marcasite chromium diantimonide; GGA-PBEsol (remark: not the ground state); calculated bandgap energy: 0.00 eV [measured: band gap = 0.07 eV (marcasite)]
rock-salt lithium chloride, +2% biaxial strain parallel to (110), zero out-of-plane strain; PBE0; calculated bandgap energy: 8.40 eV [measured: unstrained LiCl (rock salt, Fm-3m): band gap = 9.4 eV (mostly low-temperature values)]
CdCu2GeTe4 (I-4, No. 82), +1.5% biaxial strain parallel to (110), zero out-of-plane strain; GGA-PBE; calculated bandgap energy: 0.00 eV
ordered Ta0.5Nb0.5N (P-6m2, No. 187), -1% (0001) biaxial strain; LAK; calculated bandgap energy: 0.00 eV
Ga7N4P3 (R3m, No. 160), +2% [0001] uniaxial strain; GGA-PBEsol; calculated bandgap energy: 0.00 eV
VNbHfSi6 (P2, No. 3); DFT-LDA; calculated bandgap energy: 0.00 eV
D023 zirconium trialuminide, +2% biaxial strain parallel to (001), zero out-of-plane strain; r2SCAN meta-GGA; calculated bandgap energy: 0.00 eV [measured: unstrained ZrAl3 (tetragonal, I4/mmm): band gap = 0 eV (a metal, no gap)]
Ni4PtGe3 (Pm), on the lattice of Ni4SiGe3; LAK; calculated bandgap energy: 0.00 eV
ZnSn3O4 (Pmm2, No. 25), +1% (001) biaxial strain; PBE0@PBE; calculated bandgap energy: 1.80 eV
ordered Ge0.5Si0.5O2 (P21, No. 4), at the lattice parameters of SnSiO4; HSE06@PBE; calculated bandgap energy: 5.69 eV
HgTm (Pm-3m, No. 221); r2SCAN meta-GGA; calculated bandgap energy: 0.00 eV
LuCsC2O6 (C2/c, No. 15), +2% [100] uniaxial strain, lateral dimensions fixed; HSE06@PBE; calculated bandgap energy: 6.52 eV
Hf2ZnMgO6 (R3, No. 146); HSE06@PBE; calculated bandgap energy: 6.08 eV
CoGe2 (Cmce); vdW-DF2; calculated bandgap energy: 0.00 eV [measured: CoGe2 (phase not stated): band gap = 0 eV (metallic, no gap)]
anatase (titanium(IV) oxide); HSE03; calculated bandgap energy: 3.37 eV [measured: band gap = 3.2 eV (anatase, bulk value)]
PdIr2 (I4/mmm, No. 139), -1.5% [001] uniaxial strain; GGA-PBE; calculated bandgap energy: 0.00 eV
Ga2In2P2SbAs (Pm, No. 6), 46% unlike-species pairs, Pm ordering; PBE0; calculated bandgap energy: 1.22 eV
PtHfCl6 (P312, No. 149), P = 3 GPa; r2SCAN meta-GGA; calculated bandgap energy: 0.00 eV
15R-zinc monosulfide; r2SCAN meta-GGA; calculated bandgap energy: 2.60 eV [measured: ZnS (phase not stated): band gap = 3.8 eV (n-type)]
boron nitride (P-6m2, No. 187); GW (G₀W₀@PBE); calculated bandgap energy: 6.04 eV [measured: optical gap = 6.04 eV (deep-UV cryogenic micro-photoluminescence of the exciton)]
HfSSe (C2/m), +1.2% shear strain between [010] and [100]; optB86b-vdW; calculated bandgap energy: 0.35 eV
Zr2CaBaO6 (Imm2, No. 44), +3% shear, axes [001] and [010]; HSE06@PBE; calculated bandgap energy: 5.58 eV
GeSi2N4 (Pm, No. 6), -2% [001] uniaxial strain; GGA-PBE; calculated bandgap energy: 3.54 eV
rhombohedral rubidium germanium triiodide (R3m, No. 160); HSE06@PBE; calculated bandgap energy: 1.25 eV
Cd2AsBr (P3m1, No. 156); optB88-vdW; calculated bandgap energy: 0.00 eV
RuOS (Pmn21), -1.6% biaxial strain in the (001) plane; HSE06@PBE; calculated bandgap energy: 2.69 eV
HfTiO4 (C2/m), +4.5% shear strain between [010] and [001]; GGA-PBEsol (remark: doubtful: the cells may differ in a second way, such as a distortion that only some of them made, so their differences needn't come from the stated change); calculated bandgap energy: 2.64 eV [measured: HfTiO4 (orthorhombic, Pbcn): optical gap = 3.42 eV (film, as deposited, indirect allowed transition, XPS Hf:Ti 0.48:0.52, optical absorption)]
AuLiNa6S4 (C2/m, No. 12); revPBE; calculated bandgap energy: 2.67 eV
galena (lead monosulfide) (Fm-3m, No. 225); r2SCAN meta-GGA; calculated bandgap energy: 0.70 eV [measured: band gap = 0.4 eV (298 K)]
NiRu2 (C2/m, No. 12); GGA-PBEsol; calculated bandgap energy: 0.00 eV
AlInPAs (Pm, No. 6); r2SCAN meta-GGA; calculated bandgap energy: 1.59 eV
TiAl2 (Immm, No. 71), at the lattice parameters of Al2Cu; GGA-PBE; calculated bandgap energy: 0.00 eV